First-principles data

We ran r2SCAN+SOC on the neutral V_Ga defect (next to 8 Ga and 4 Sc) in tetragonal Sc2CoNiGa10 intermetallic (space group P4/mmm) (28-atom host supercell) and found that its electronic DOS in a window of about ±0.4 eV centered on the Fermi energy is 0.326 states/eV per atom.
When the neutral C_i defect in tetragonal ordered W0.75Mo0.25 (space group P4/mmm) (supercell size: 32 atoms, reference: pure elements) is calculated with r2SCAN+D3(BJ)-ATM, the E_form is 1.99 eV.
Experimentally, undoped CuCNS (beta, hexagonal (rhombohedral), R3m) has a band gap of 3.6 eV (powder, UV-visible absorption). We ran GW (G0W0 from r2SCAN) on the Se_S defect in 3R β-CuCNS (space group R3m) (1/8 substitution) and found that its theoretical widest DOS gap near the Fermi level EF is 3.232 eV and its theoretical E_LUMO − E_HOMO is 3.232 eV.
When the neutral V_Ti defect (next to 5 Nb and 5 Ti) in tetragonal Ti3Nb2 intermetallic (space group I4/mmm) (25-atom host supercell) is calculated with HSE06, the electronic DOS in a window of about ±0.4 eV centered on the Fermi energy is 0.978 states/eV per atom.
We ran r2SCAN on the (001) surface plane of orthorhombic LiCaAs (lithium calcium arsenide) (space group Pnma) (11.8-Å-thick slab) and found that its theoretical minimum direct band gap is 1.074 eV.
When orthorhombic Rh3Cu2Ag2 intermetallic (space group Cmcm) is calculated with LDA, the electronic DOS in a window of about ±0.4 eV centered on the Fermi energy is 0.981 states/eV per atom and the highest spin moment of any atom is 0.000 μB.
When rhombohedral Co2AgAl4 intermetallic (space group R3m) is calculated with WC, the net magnetization is 0.20 Bohr magnetons per atom.
We ran r2SCAN on the (010) surface of Sn3GeSi2 (space group Cm) (6.4 Å film, hydrogen-capped) and found that its theoretical minimum direct band gap is 1.536 eV.
We ran LDA on a two-dimensional crystal of trigonal Li2RuBr6 (lithium ruthenium bromide) (space group P-31m) (1L nanosheet) and found that its electronic DOS in a window of about ±0.2 eV centered on the Fermi energy is 0.663 states/eV per atom, its spin polarisation near the Fermi level is -99.38 % and its highest spin moment of any atom is 1.363 μB.
When monoclinic C1 Fe2 Sc2 Sn2 (space group C2/m) is calculated with PET-OMat-S (machine-learned potential), the incompressibility is 91 GPa.
When a neutral Ta vacancy in TaV2Ru (space group F-43m) (32-atom cell) is calculated with HSE06, the electronic DOS in a window of about ±0.4 eV centered on the Fermi energy is 0.600 states/eV per atom.
We ran HSE06 on monoclinic As2 Cs2 In2 O1(010) (space group C2/m) (10.8-Å-thick slab) and found that its theoretical minimum direct band gap is 1.557 eV.
We ran PBEsol on the (110) surface plane of tetragonal SrZrPt2 intermetallic (space group P4/mmm) (4.8-Å-thick slab) and found that its work function is 2.98 eV.
We ran LDA on the (10-10) surface plane of trigonal IrRhPd intermetallic (space group P-3m1) (4.7-Å-thick slab) (remark: doubtful: it includes the strain energy of another functional's geometry) and found that its γ_surf is 2.92 J m-2.
When the (110) surface plane of tetragonal WFe2Al intermetallic (space group P4/mmm) (8.1-Å-thick slab) is calculated with r2SCAN, the work function is 4.83 eV.
We ran r2SCAN on ReB2-type ruthenium diboride(10-10) (space group P6_3/mmc) (10.0-Å-thick slab) and found that its γ_surf is 2.34 J m-2.
We ran r2SCAN+SOC on the Zr_Sc defect (8-fold site) in rhombohedral Sc4IrPt2Zn intermetallic (space group R-3m) (1/16 substitution) (remark: doubtful: it includes the strain energy of another functional's geometry) and found that its energy of substitution is 0.61 eV.
We ran PBEsol on the Sb_Nb defect (13-fold site) in a sheet of Nb2Se (niobium selenide) (1/16 substitution) (remark: doubtful) and found that its work function is 4.05 eV.
We ran mBEEF on ScMnSi (space group P4/nmm) and found that its electronic DOS in a window of about ±0.2 eV centered on the Fermi energy is 0.447 states/eV per atom, its spin polarisation near the Fermi level is -4.42 % and its highest spin moment of any atom is 2.415 μB.
When hexagonal Sr3RhN3 (strontium rhodium nitride) (space group P6_3/m) is calculated with PBEsol+SOC, the electronic DOS in a window of about ±0.4 eV centered on the Fermi energy is 0.621 states/eV per atom.
When tetragonal Zr3PdHg4 intermetallic (space group I4/mmm) is calculated with HSE06 (remark: doubtful: it includes the strain energy of another functional's geometry), the enthalpy of mixing ΔH_mix from the P4/mmm end members ZrHg and PdHg is 50.08 meV per atom.
When monoclinic Ge2 Sc2 Se5 (space group Cm) is calculated with HSE06, the theoretical band gap is 1.44 eV.
We ran HSE06 on orthorhombic ordered Sn0.25Si0.25Ge0.5 (space group Pmc2_1) (remark: doubtful: it includes the strain energy of another functional's geometry) and found that its ΔHf is 0.07 eV per atom.
We ran MS-PBEl on tetragonal ordered K0.2Na0.8I (space group I4/mmm) and found that its theoretical minimum direct band gap is 4.463 eV.